crystal & space group & system & method & calculated band-gap energy [eV] & experimental value \\
\hline
Ni$_{2}$CuZn$_{5}$ & I4/mmm, #139 & - & DFT (r2SCAN) & 0.00 & - \\
Sr$_{2}$MgN$_{6}$C$_{6}$O$_{6}$ & R$\bar{3}$, #148 & - & r2SCAN+D3(BJ)-ATM & 4.80 & - \\
B2NP & I-42d & at 1.5 GPa & DFT (r2SCAN) & 2.71 & - \\
In$_{2}$O$_{3}$ & R$\bar{3}$, #148 & +1.5% shear strain between [11-20] and [1-100] & DFT (LDA) & 1.14 & unstrained In2O3 (Ia-3): band gap = 2.95 eV (ceramic, diffuse reflectance) \\
Cs$_{2}$RbTlCl$_{4}$ & I4/mmm, #139 & +1% uniaxial strain along [001] & r2SCAN0 & 5.96 & - \\
PrAlSe2 & Pm & on the lattice of PrGaSe2 & DFT (r2SCAN) & 0.00 & - \\
ZrVB$_{4}$ & P6/mmm, #191 & on the lattice of TaVB4 & HSEsol+SOC & 0.00 & - \\
TaMoIr$_{10}$ & C2/m, #12 & - & r2SCAN-L & 0.00 & - \\
Rb$_{2}$GeF$_{4}$Br$_{2}$ & I4/mmm, #139 & +1.5% biaxial strain in the (100) plane & r2SCAN+rVV10 & 4.42 & - \\
SrScAgS3 & Cmcm & on the lattice of SrScAgSe3 & hybrid DFT (HSE06) & 2.53 & - \\
K$_{2}$CaCdSb$_{2}$ & P$\bar{4}$m2, #115 & - & SCAN+rVV10 & 0.93 & - \\
Mo$_{4}$InC$_{2}$As & P$\bar{6}$m2, #187 & on the lattice of V4InC2As & r2SCAN-L & 0.00 & - \\
InGa$_{4}$PBi$_{4}$ & R3m, #160 & on the lattice of InGa4PSb4 & DFT-PBEsol & 0.00 & - \\
BeHg$_{2}$STe$_{2}$ & P3m1, #156 & - & DFT-PBEsol & 0.00 & - \\
AcSBr & P4/nmm, #129 & - & r2SCANh & 4.20 & - \\
Nb$_{2}$W & P$\bar{3}$m1, #164 & - & hybrid DFT (HSE06) & 0.00 & - \\